TiO₂(B); SevenNet-l3i5 (machine-learned potential); average volume per atom: 12 Å³/atom; vs experiment: TiO2 (P42/mnm): volume = 10.39 Å³/atom (300 K, diffraction)
PbSiGe₂ (No. 8); RPBE; average volume per atom: 29 Å³/atom
In₂Bi (No. 194); PET-OMat-S (machine-learned potential); average volume per atom: 30 Å³/atom
WRuO4 (Cmmm); DFT (PBE); average volume per atom: 11 Å³/atom
LaSbTe (No. 129); DFT (PBE); average volume per atom: 32 Å³/atom
vacancy-ordered double perovskite Rb₂SnCl₆ (No. 225); DFT (PBE); average volume per atom: 32 Å³/atom; vs experiment: volume = 28.94 Å³/atom (diffraction)
RbBSe₃ (No. 14); DFT (PBEsol); average volume per atom: 26 Å³/atom; vs experiment: volume = 26.77 Å³/atom (diffraction)
InGaPSb (No. 160); PET-OMat-S (machine-learned potential); average volume per atom: 28 Å³/atom
beta-Si₃N₄ (No. 176); non-SCC DFTB (tight binding); average volume per atom: 10 Å³/atom; vs experiment: volume = 10.39 Å³/atom (200 K, diffraction)
CsKH₆SnO₆ (No. 146); DFT (PBE); average volume per atom: 12 Å³/atom
CsNiCl₃ (No. 194); MACE-MPA-0+D3(BJ) (machine-learned potential); average volume per atom: 27 Å³/atom; vs experiment: volume = 25.93 Å³/atom (100 K, diffraction)
Zn4SO3 (P-43m); DFT-LDA; average volume per atom: 13 Å³/atom
NbWMo₂ (No. 35); PET-MAD-S 1.6 (machine-learned potential); average volume per atom: 16 Å³/atom
Sb4Se3S3 (P2/m); PBE+D3(BJ); average volume per atom: 25 Å³/atom
monoclinic HfO₂; DFT (PBEsol); average volume per atom: 11 Å³/atom; vs experiment: volume = 11.53 Å³/atom (diffraction)
Ga₂LuAlO₆ (No. 146); DFT (PBE); average volume per atom: 11 Å³/atom
KBiO₃ (No. 167); MACE-MPA-0+D3(BJ) (machine-learned potential); average volume per atom: 15 Å³/atom
B3AlP2As2 (Cm); DFT (PBEsol); average volume per atom: 15 Å³/atom
ScZn₂ (No. 141); PET-OMat-S (machine-learned potential); average volume per atom: 17 Å³/atom
LaNi₂Ge₂ (No. 139); DFT (PBEsol); average volume per atom: 17 Å³/atom
Ga₃Al₂InN₆ (No. 157); DFT (r2SCAN); average volume per atom: 12 Å³/atom
MoVS4 (Pmma); PBE+D3(BJ); average volume per atom: 17 Å³/atom
Y₂ScAlN₄ (No. 139); DFT (PBEsol); average volume per atom: 12 Å³/atom
Na₃W₅ (No. 155); DFT (PBE); average volume per atom: 19 Å³/atom
ordered ZnS₀.₅Te₀.₅ (No. 160); PET-MAD-S 1.6+D3(BJ) (machine-learned potential); average volume per atom: 24 Å³/atom
MnV₃Al₂B₄ (No. 8); MACE-MPA-0 (machine-learned potential); average volume per atom: 10 Å³/atom
B2 RuAl (Pm-3m); DFT (PBEsol); average volume per atom: 13 Å³/atom; vs experiment: volume = 13.39 Å³/atom (diffraction)
MgScIn₅HfO₁₂ (No. 5); MACE-MPA-0+D3(BJ) (machine-learned potential); average volume per atom: 15 Å³/atom
FeGe₂TaO₆ (No. 225); SevenNet-l3i5 (machine-learned potential); average volume per atom: 12 Å³/atom
B2 AlPt (No. 221); EAM (force field); average volume per atom: 15 Å³/atom
RuIrSi₂ (No. 123); PET-OMAD-S (machine-learned potential); average volume per atom: 13 Å³/atom
M'-YTaO₄; MACE-MPA-0 (machine-learned potential); average volume per atom: 13 Å³/atom; vs experiment: volume = 12.25 Å³/atom (diffraction)